At the PET-MAD-S 1.6+D3(BJ) (machine-learned potential) level, Bi3InS6 [R3m] (+4.5% biaxial strain parallel to (0001), zero out-of-plane strain) (remark: without LO-TO splitting) shows a top zone-centre optical mode of 249 1/cm.
At the PBEsol level, ordered KMg0.5Cd0.5Bi [P-4m2] (remark: without LO-TO splitting) shows a top zone-centre optical mode of 221 1/cm.
According to GAM, ordered In0.2Ga0.6Al0.2Sb [R3m] ((0001)-plane biaxial strain: -1%) (remark: without LO-TO splitting) has a top zone-centre optical mode of 298 1/cm.
At the PBEsol level, TiGeP2O [Cc] (remark: without LO-TO splitting) shows a top zone-centre optical mode of 717 1/cm.
According to LDA, XeF2 [I4/mmm] (under 6 GPa) (remark: without LO-TO splitting) has a top zone-centre optical mode of 511 1/cm.
According to PET-MAD-S 1.6 (machine-learned potential), Mg2HfZrCu4 [P4/mmm] (remark: without LO-TO splitting) has a top zone-centre optical mode of 279 1/cm.
According to r²SCAN, SnHg3Se2Te2 [Fmm2] (remark: without LO-TO splitting) has a top zone-centre optical mode of 131 1/cm.
At the rev-vdW-DF2 level, GaPSiS [P3m1] (remark: without LO-TO splitting) shows a top zone-centre optical mode of 480 1/cm.
At the PBEsol level, Ca2AlNbO6 [I4/m] (remark: without LO-TO splitting) shows a top zone-centre optical mode of 842 1/cm.
At the PBEsol level, TiInSi [Cmcm] (remark: without LO-TO splitting) shows a top zone-centre optical mode of 325 1/cm.
According to LDA, ordered Ga0.5Al0.5Sb [Pmm2] (remark: without LO-TO splitting) has a top zone-centre optical mode of 330 1/cm.
According to r²SCAN, Pd2In3 [P-3m1] (under uniaxial strain of -1% in the [11-20] direction) (remark: doubtful: the k-mesh, or the interpolation on it, may be too coarse; without LO-TO splitting) has a top zone-centre optical mode of 175 1/cm.
According to PBEsol, ordered In0.5Al0.5Sb [P3m1] ((0001)-plane biaxial strain: -1.5%) (remark: without LO-TO splitting) has a top zone-centre optical mode of 310 1/cm.
According to PBEsol, La2S2Se [Immm] (remark: without LO-TO splitting) has a top zone-centre optical mode of 262 1/cm.
At the PBEsol level, CaYPd2 [P4/mmm] (remark: without LO-TO splitting) shows a top zone-centre optical mode of 216 1/cm.
According to r²SCAN, In2GaN2As [P3m1] (remark: without LO-TO splitting) has a top zone-centre optical mode of 622 1/cm.
According to LDA, RuCu3 [Pm-3m] (remark: without LO-TO splitting) has a top zone-centre optical mode of 262 1/cm.
According to SevenNet-l3i5 (machine-learned potential), LuBiO4 [C2/c] (remark: without LO-TO splitting) has a top zone-centre optical mode of 604 1/cm.
According to PBEsol, Na2InBiCl6 [R3] (remark: without LO-TO splitting) has a top zone-centre optical mode of 243 1/cm.
According to rVV10, TiSe2 [P63mc] (-0.8% biaxial strain in the (0001) plane) (remark: without LO-TO splitting) has a top zone-centre optical mode of 296 1/cm.
At the PBEsol level, Sr2OPo [P4/nmm] (remark: without LO-TO splitting) shows a top zone-centre optical mode of 382 1/cm.
At the r²SCAN level, L12 TaRh3 [Pm-3m] (under uniaxial strain of -2.4% in the [001] direction) (remark: without LO-TO splitting) shows a top zone-centre optical mode of 237 1/cm.
According to r²SCAN, V7Mo [I4/mmm] (remark: without LO-TO splitting) has a top zone-centre optical mode of 283 1/cm.
According to MACE-MPA-0+D3(BJ) (machine-learned potential), NaCd2ScSe3S [Cm] (remark: without LO-TO splitting) has a top zone-centre optical mode of 329 1/cm.
According to SevenNet-l3i5 (machine-learned potential), SrIrZn2 [R3m] ((0001)-plane biaxial strain: -4.5%) (remark: without LO-TO splitting) has a top zone-centre optical mode of 236 1/cm.
According to HSE06, ZrCu2Zn [Fm-3m] (remark: without LO-TO splitting) has a top zone-centre optical mode of 220 1/cm.
According to PBEsol, Au2AgZn [C2/m] (remark: without LO-TO splitting) has a top zone-centre optical mode of 170 1/cm.
At the PBEsol level, TaNbPt [Fmmm] (remark: without LO-TO splitting) shows a top zone-centre optical mode of 275 1/cm.
According to r²SCAN, Ba2Bi3 [Immm] (+2% biaxial strain in the (001) plane) (remark: without LO-TO splitting) has a top zone-centre optical mode of 100 1/cm.
At the GFN1-xTB (tight binding) level, In4As2PSb [I-4] (+1% biaxial strain in the (001) plane) (remark: without LO-TO splitting) shows a top zone-centre optical mode of 315 1/cm.
According to PBEsol, VAuGa [P-62m] (remark: not the ground state; without LO-TO splitting) has a top zone-centre optical mode of 228 1/cm.
When ZrS2 (P-3m1) is measured, the highest zone-centre phonon is 335 cm⁻¹ (Raman at room temperature). At the MACE-MPA-0 (machine-learned potential) level, ZrS2 [Fd-3m] (remark: without LO-TO splitting) shows a top zone-centre optical mode of 311 1/cm.